Simulation summary

At the anisotropic Eliashberg theory in PBEsol level, cubic Sn$_{2}$Pd [Fm$\bar{3}$m] shows a superconducting temperature by anisotropic Eliashberg theory of 0.3 K. Experimentally, Sn2Pd (phase not stated) has a superconducting temperature of 3.34 K. At the GGA-PBEsol level, hexagonal Ti$_{3}$Te$_{4}$ [P6$_{3}$/m] shows an energy of formation of -0.79 eV per atom. According to r²SCAN, rhombohedral MnReGdH$_{7}$ [R3m] has a density of 7.43 g/cm³, an energy above competing phases of 58 meV/atom and a cohesive energy of 3.35 eV/atom. According to r2SCAN+rVV10, hexagonal Mo$_{3}$TlS$_{3}$ [P6$_{3}$/m] has a volume of 20.5 Å³ per atom. At the r2SCAN+rVV10 level, trigonal H$_{4}$OGe$_{2}$Br$_{2}$ [P3m1] shows a volume of 17.9 Å³ per atom. At the r2SCAN+rVV10 level, cubic Ag$_{3}$PO$_{4}$ shows a volume of 13.4 Å³ per atom. In experiments on Ag3PO4 (P-43n), the volume is 13.68 Å³/atom (diffraction). According to HSE, cubic GaCsH$_{4}$ [F$\bar{4}$3m] has a calculated band gap of 5.84 eV. According to GGA-PBE, cubic Cd$_{3}$Y [Pm$\bar{3}$m] has an energy of formation of -0.27 eV per atom. According to an independent-particle absorption spectrum (r2SCAN, shifted to HSE06's gap), rhombohedral KICl$_{2}$ [R$\bar{3}$m] has an electronic permittivity by independent particles of 2.90 and a calculated height of the onset of absorption above the band gap of 0.52 eV. At the r²SCAN level, monoclinic Sn$_{2}$SiSe$_{4}$ [Pc] shows a volume of 31.7 Å³ per atom. According to HSE06 (with r2SCAN's spin-orbit coupling added), monoclinic Sr$_{2}$Sb$_{2}$O$_{2}$Se$_{3}$ [C2/c] (gap: HSE06, wavelength: 589, thickness: 500) has a calculated band gap with spin-orbit coupling of 1.59 eV and a calculated excess of the least direct gap over the band gap with spin-orbit coupling of 0.06 eV. In the lab, Sr2Sb2O2Se3 (P21/c) shows a band gap of 1.72 eV (powder, diffuse reflectance). At the r2SCAN+rVV10 level, triclinic NaI·2H$_{2}$O [P$\bar{1}$] shows a density of 2.61 g/cm³, an energy above competing phases of -6 meV/atom and a cohesive energy of 3.38 eV/atom. In the lab, NaI·2H2O (P-1) shows a density of 2.448 g/cm³ (given as specific gravity).